Simulation summary

| crystal | space group | case | method | remark | result | measured |
|---|---|---|---|---|---|---|
| GaInSe₆Zn₃ | R3m | - | BEEF-vdW | - | ΔHf -0.58 eV per atom | - |
| Cu₆MoTi | P4/mmm | - | vdW-DF-cx | doubtful: it includes the strain energy of another functional's geometry | ΔHf 0.20 eV per atom | - |
| L12 Pd₃Ti | - | -1.5% equibiaxial strain in (111) | MEAM (force field) | without LO-TO splitting | top zone-centre optical mode 275 cm^-1 | - |
| NiPt₇ | Fm3̄m | - | PET-OMat-S (machine-learned potential) | - | Hill shear modulus 54.34 GPa; polycrystalline Young's modulus (Hill) 150.7 GPa; stiffness matrix element C11 268.4 GPa; stiffness matrix element C12 198.3 GPa; stiffness matrix element C44 72.89 GPa; Poisson's ratio from the Hill-averaged bulk and shear moduli 0.387 | - |
| Au₂RhZn₄ | I4/mmm | - | DFT-r2SCAN | - | cell volume per atom 16.0 Å3/atom | - |
| BInLi₂S₄ | I4̄ | - | MACE-MPA-0+D3(BJ) (machine-learned potential) | - | stiffness matrix element C44 34.57 GPa; Poisson's ratio from the Hill-averaged bulk and shear moduli 0.320; longitudinal acoustic velocity (polycrystalline average) 5.387 km/s; isotropic aggregate VS 2.775 km/s; elastic Debye temperature θD 350.6 K | - |
| BiYZr | I4/mmm | - | r²SCAN+SOC | - | ΔHf -0.67 eV per atom | - |
| In₆Ir | P4/mmm | - | PET-OMAD-S (machine-learned potential) | - | ΔHf -0.04 eV per atom | - |
| AlPtV | F4̄3m | - | PET-MAD-S 1.6 (machine-learned potential) | without LO-TO splitting | top zone-centre optical mode 307 cm^-1 | - |
| Ba₂S₂Se₂V | I4/mmm | - | DFT-HSE06 | - | calculated Eg 0.00 eV | - |
| Cs3NaMoWO8 | P3m1 | +1% biaxial strain in the (0001) plane | WC | - | calculated Eg 4.69 eV | - |
| Al₆LuTi | P4/mmm | - | DFT-PBEsol | - | calculated Eg 0.00 eV | - |
| AlGa₃O₁₀Zn₄ | Fmm2 | - | MACE-MPA-0 (machine-learned potential) | - | ΔHf -1.78 eV per atom | - |
| RbAgI2O6 | Pm | - | DFT-PBEsol | - | orientationally averaged effective hole mass (harmonic average) 0.548 m_e | - |
| SrZnSi2N4 | I-4 | - | DFT-r2SCAN | - | cell volume per atom 11.8 Å3/atom | - |
| As₂STe₂ | R3̄m | - | rev-vdW-DF2 | - | stiffness matrix element C33 39.63 GPa; stiffness matrix element C44 18.81 GPa; Poisson's ratio from the Hill-averaged bulk and shear moduli 0.233 | - |
| TaWMo2S8 | P3m1 | - | r²SCAN+D3(BJ) | - | cell volume per atom 18.3 Å3/atom | - |
| FeSi-type RuSi | P2₁3 | +1% uniaxial strain parallel to [110] | DFT-PBEsol | - | softest optical mode frequency at q = 0 (negative if unstable) 162.7 cm^-1 | - |
| Ca2ZnAl3 | R-3m | - | r²SCAN+SOC | - | ΔHf -0.35 eV per atom | - |
| BaCa₃Zn₂ | P4mm | - | BLYP | - | cell volume per atom 33.0 Å3/atom | - |
| chalcopyrite BeGeP₂ | - | - | DFT-HSE06 | - | calculated Eg 1.64 eV | - |
| Au₃V | I4/mmm | - | DFT (LDA) | not the ground state | total magnetic moment per atom 0.53 μB per atom | - |
| WO2 | Fm-3m | at 15 GPa | mBEEF | - | electronic DOS in a window of about ±0.2 eV centered on the Fermi energy 1.420 states/eV per atom; mean magnitude of the group velocity on the Fermi surface 2.086 10⁵ m/s | - |
| Zr3InN | Pm-3m | - | HISS | - | calculated Eg 0.00 eV | - |
| BiCa₂Cd₂K₄Sb₃ | Fmm2 | - | DFT-r2SCAN | - | cell volume per atom 35.2 Å3/atom | - |
| PbSn | R3̄m | - | HISS+SOC | - | calculated Eg 0.00 eV | - |
| AgInSe₂ | R3̄m | +0.75% uniaxial strain parallel to [11̄00] | PET-OMAD-S (machine-learned potential) | without LO-TO splitting | top zone-centre optical mode 157 cm^-1 | unstrained AgInSe2 (I-42d): highest zone-centre phonon = 219 cm⁻¹ (single crystal, polarised far-infrared reflectivity at room temperature) |
| Fe7Ga | I4/mmm | +1.5% biaxial strain in the (110) plane | DFT-HSE06 | - | cell volume per atom 12.6 Å3/atom | - |
| Te2SeSO8 | Cm | - | PBEsol+D3(BJ) | doubtful: it includes the strain energy of another functional's geometry | enthalpy of mixing ΔH_mix from the Ima2 end members TeSO₄ and TeSeO₄ -0.963 meV per atom | - |
| CsI₃Li₂ | P4̄m2 | external pressure of 4 GPa | AM05 | - | softest optical mode frequency at q = 0 (negative if unstable) 30.61 cm^-1; ε∞ (isotropic average) 3.685; directionally averaged long-wavelength refractive index 1.919; birefringence Δn (ne − no) 0.002 | - |
| Ga3BP4 | R3m | - | DFT-PBEsol | without LO-TO splitting | top zone-centre optical mode 718 cm^-1 | - |
| AsPRb₂S₄ | P1 | - | DFT-PBEsol | - | bulk elastic modulus 12 GPa | - |